Simulation summary

Calculations on PdSn₃O₈ [Cmmm, No. 65] with HSE06 hybrid DFT yield a calculated minimum vertical gap between the valence and conduction bands of 2.42 eV.

With r2SCAN+rVV10, we obtain for Cd₃Sb₂I₆ [P3̄m1, No. 164] a modulus of rigidity (G) of 10 GPa and a Young's modulus E of 26 GPa.

Calculations on MgTa₆O₁₆ [Pm, No. 6] with r2SCAN meta-GGA yield a magnetization M of 0.00 μ_B/atom.

With r2SCAN meta-GGA, we obtain for CuZn₃InS₅ [P1, No. 1] a density of 4.39 g/cm³, an E_compound − E_competing phases of 11 meV per atom and a cohesive energy (E_coh) of 3.37 eV/atom.

With r2SCAN with independent particles and HSE06's gap, we obtain for Al15Ti8IrO40 [P1] (gap: HSE06, wavelength: 589, thickness: 500) a spread of the absorption onset energy E_onset between polarisations of 0.16 eV, an optical absorption coefficient α at 589 nm of 0.00 per μm, a maximum theoretical power conversion efficiency (PCE) of a solar absorber layer 500 nm thick of 4.4 %, a high-frequency dielectric constant ε∞ in the independent-particle approximation of 3.89 and an Abbe number of 18.3.

Calculations on the (112) face of CaPt₂Al₂ [I4/mmm, No. 139] with r2SCAN meta-GGA yield a specific surface energy of 1.30 J/m2.

With HSE06 hybrid DFT, we obtain for LiCuMgSiS₄ [I4̄, No. 82] a calculated electronic band gap of 3.71 eV.

With r2SCAN meta-GGA, we obtain for the (101̄0) face of wurtzite MgTe [P6₃mc, No. 186] (atoms: as cut) an ionization potential (semilocal DFT) of 5.25 eV and an E_vac − E_CBM (semilocal DFT) of 2.10 eV.

Calculations on eta-Mn₃N₂ [I4/mmm, No. 139] with r2SCAN meta-GGA yield a bulk modulus K of 138 GPa.

With r2SCAN+U+rVV10, we obtain for CuMg(OH)4 [C2/c] a mean atomic volume of 8.6 Å3/atom.

Calculations on La₂SiO₄Te [Pbcm, No. 57] with r2SCAN meta-GGA yield a mean atomic volume of 16.9 Å3/atom.

With r2SCAN+rVV10, we obtain for BaAg₂GeS₄ [P3₁21, No. 152] a mean atomic volume of 24.1 Å3/atom. Experimentally, BaAg2GeS4 (I-42m) has a volume of 23.36 Å³/atom (diffraction).

With r2SCAN meta-GGA, we obtain for NiAs-type IrSb a heat of formation of -0.23 eV/atom.

With r2SCAN meta-GGA, we obtain for ScAuSi [F4̄3m, No. 216] a density of 7.69 g/cm³ and a cohesive energy (E_coh) of 4.76 eV/atom.

With HSE06 hybrid DFT, we obtain for YbBe₁₁Se₁₂ [P31m, No. 157] a calculated electronic band gap of 1.18 eV.

Calculations on FeCoGa₆ [Cmmm, No. 65] with GGA-PBEsol yield a mean atomic volume of 15.3 Å3/atom.

With r2SCAN+U, we obtain for Li₃NiFeSc₃O₈ [P2, No. 3] a bulk modulus K of 145 GPa.

Calculations on Mn₂Pd₅Sn [Pbam, No. 55] with r2SCAN meta-GGA yield an equilibrium crystal shape (ECS) elongation of 1.01, a Wulff shape flatness of 1, a fractional area of the dominant set of symmetry-equivalent faces on the Wulff polyhedron of 30 %, a mean specific surface energy of the Wulff polyhedron of 1.43 J/m2, a formation energy E_f of 5 nm NPs of -0.342 eV/atom and a particle sphericity from the Wulff construction of 0.94.

With r2SCAN meta-GGA, we obtain for Ta2MnAl3 [R-3m] a maximum magnetic moment on an individual atom of 2.91 μB, a saturation magnetic polarisation Js of 0.00 T, a modulus of the electron spin polarization P(EF) of 0.00 % and a FM stabilisation energy against the most favourable competing order of -13 meV per magnetic atom.

With r2SCAN meta-GGA, we obtain for HfZr2N4 [Cmcm] a density of 8.14 g/cm³, an E_compound − E_competing phases of 59 meV per atom and a cohesive energy (E_coh) of 7.04 eV/atom.

Calculations on the (110) surface of Ti2Fe4GeSi [P4/mmm] (no spin) with GGA-PBEsol yield a specific surface energy of 3.31 J/m2.

Calculations on the (001) face of Rb₂CuVTe₄ [Fddd, No. 70] with r2SCAN+rVV10 yield a VBM depth below vacuum of 4.24 eV.

With HSE06 hybrid DFT, we obtain for MgHfN₂ [I4₁/amd, No. 141] a calculated minimum vertical gap between the valence and conduction bands of 1.78 eV.

Calculations on Tm₂V₂O₇ [P2₁, No. 4] with r2SCAN+U (on a learned potential's structures, which DFT didn't relax again where its forces were small, with any size correction from that potential's own relaxations) (remark: here with no correction for the supercell's size) yield an activation barrier for oxygen vacancy migration in three dimensions of 1.29 eV.

With r2SCAN meta-GGA, we obtain for the (101) surface of Ca4SnSe4S [C2/m] a specific surface energy of 0.39 J/m2.

Calculations on copper at an interstitial site in ordered SrHf₀.₅Zr₀.₅O₃ [P2₁/c, No. 14] with the study of a defect (r2SCAN, against HSE06's band edges) yield a defect formation energy (DFE) with EF at the center of the band gap, under defect-favoring growth conditions of 2.88 eV and a Cu_i formation energy (EF at midgap, elemental Cu reference) of 2.88 eV.

Calculations on ZrRuTe [P4/nmm, No. 129] with r2SCAN meta-GGA (remark: the magnetic order is undecided) yield a maximum magnetic moment on an individual atom of 0.80 μB, a saturation magnetic polarisation Js of 0.12 T, a modulus of the electron spin polarization P(EF) of 10 % and a FM stabilisation energy against the most favourable competing order of 0.0 meV per magnetic atom.

With r2SCAN meta-GGA, we obtain for BaY₂O₄ [Pnma, No. 62] a density of 5.77 g/cm³, an E_compound − E_competing phases of -29 meV per atom and a cohesive energy (E_coh) of 6.68 eV/atom.

Calculations on RbHfAsSe [P2₁/m, No. 11] (start: r²SCAN, carriers: electrons) with G0W0@r2SCAN, with spin-orbit coupling where it matters, averaged at 300 K, over all directions yield an average electron effective mass (G0W0) of 0.59 m0.

Calculations on Cs₂Mg₂W₃O₁₂ [P2₁3, No. 198] with r2SCAN meta-GGA yield a modulus of rigidity (G) of 30 GPa and a Young's modulus E of 74 GPa.

With r2SCAN meta-GGA, we obtain for ordered In₀.₅Al₀.₅P [Pmc2₁, No. 26] a mean atomic volume of 23.0 Å3/atom.

With r2SCAN meta-GGA, we obtain for the (110) face of LiRuAlSi [F4̄3m, No. 216] (remark: on (110), next to Ru) a final-state energy for H₂ dissociation onto adjacent sites (r2SCAN) of -0.91 eV.